First-principles data

## Fe3Co4Ni2Ga3 [P-3m1, no. 164]
PET-OMat-S (machine-learned potential) results
remark: without LO-TO splitting
highest-frequency Γ mode without LO–TO splitting: 258 1/cm

## In2GaSb3 [Imm2, no. 44], -0.8% [010] uniaxial strain
DFT-PBEsol results
energy relative to the unstrained structure: 0.483 meV/atom
uniaxial stress σ (positive in tension): -0.482 GPa

## KLaHfTiO6 [F-43m, no. 216], under 12 GPa
DFT-PBEsol results
V/N: 11.9 Å3/atom

## WCrCuAl5 [P4/mmm, no. 123]
SevenNet-l3i5 (machine-learned potential) results
elastic stiffness constant C44: 58.14 GPa

## Nowotny–Juza LiZnP
DFT-PBEsol results
unit-cell edge length a: 5.674 angstrom
mass per unit volume: 3.756 g cm⁻³
nearest-neighbor distance averaged over all atoms: 2.457 angstrom
measured: a = 5.765 Å

## rutile MgF2 [P42/mnm], at 2.5 GPa
HSE06@PBE results
calculated direct band gap: 9.603 eV
measured: MgF2 (P42/mnm) at ambient pressure: optical gap 11.8 eV (single crystal, approximate one-photon absorption edge)

## PtNiCu2Al4 [Pmmm, no. 47], +1% biaxial strain parallel to (001)
DFT-PBEsol results
DOS within ~0.2 eV of E_F: 0.246 states/eV per atom
energy relative to the unstrained structure: 0.905 meV/atom
avg. in-plane stress (+ = tension): 1.132 GPa

## Ba2SnTiO6 [Amm2, no. 38]
DFT (r2SCAN) results
unit-cell edge length a: 8.082 angstrom
b-axis length: 5.797 angstrom
length of lattice vector c: 5.819 angstrom
mass per unit volume: 6.544 g cm⁻³
nearest-neighbor distance averaged over all atoms: 2.131 angstrom

## ZrTaTi2Si4 [Pmm2, no. 25], under 6 GPa
PET-OMat-S (machine-learned potential) results
V/N: 15.4 Å3/atom

## WReSSe3, 2D sheet
DFT-PBEsol results
calculated bandgap energy: 0.00 eV

## Pt3Cd3Al2 [Pmm2, no. 25]
DFT-PBE results
V/N: 18.4 Å3/atom

## half-Heusler YNiBi [F-43m]
DFT-PBE results
calculated direct band gap: 0.528 eV

## ordered W0.5Mo0.5Se2 [P-6m2, no. 187], +0.8% biaxial strain parallel to (0001)
rev-vdW-DF2 results
unit-cell edge length a: 3.329 angstrom
length of lattice vector c: 13.01 angstrom
mass per unit volume: 7.922 g cm⁻³
nearest-neighbor distance averaged over all atoms: 2.548 angstrom
d_min(Se–first shell): 2.545 angstrom
distance from selenium to the furthest atom in its first coordination sphere: 2.551 angstrom

## enargite Cu3AsS4
DFT (r2SCAN) results
E_f: -0.30 eV atom⁻¹
measured: formation enthalpy -172.2 kJ/mol (powder, 298 K, EMF)

## SnSb2O6 [R3, no. 146]
DFT-PBEsol results
K_0: 45 GPa

## Ag3Cu4Al3 [P3m1, no. 156]
DFT (r2SCAN) results
V/N: 14.4 Å3/atom

## CuCo2S4 [Fd-3m, no. 227]
CHGNet 0.3.0 (machine-learned potential) results
remark: without LO-TO splitting
highest-frequency Γ mode without LO–TO splitting: 290 1/cm

## MgScSe2I [I-4m2, no. 119]
PET-OMAD-S (machine-learned potential) results
Hill shear modulus: 14.32 GPa
polycrystalline Young's modulus (Hill): 38.61 GPa
elastic stiffness constant C11: 50.60 GPa
elastic stiffness constant C12: 27.65 GPa
elastic stiffness constant C13: 40.30 GPa
elastic stiffness constant C33: 92.85 GPa

## ordered MoSe0.5S1.5, 2D sheet, strained -0.8% along both in-plane axes
DFT-PBE results
valence band maximum below the vacuum level: 5.69 eV

## LiBiO3 [R3c]
DFT (LDA) results
K_0: 96 GPa

## W2N [P-31m, no. 162], under biaxial strain of +2% in the (0001) plane, other dimensions fixed
DFT-PBEsol results
remark: doubtful
DOS within ~0.2 eV of E_F: 0.498 states/eV per atom

## HfTi2Ta2N5 [R3m, no. 160]
DFT-PBE results
mass per unit volume: 11.15 g cm⁻³
nearest-neighbor distance averaged over all atoms: 2.181 angstrom
unit-cell edge length a: 3.093 angstrom
length of lattice vector c: 38.07 angstrom
mean distance between the tantalum site and the 6 closest atoms: 2.207 angstrom

## HfSn2S5Se, sheet
GLLB-SC results
calculated bandgap energy: 1.47 eV

## K2SrC2O6 [R-3m]
DFT-PBEsol results
ε(0): 7.2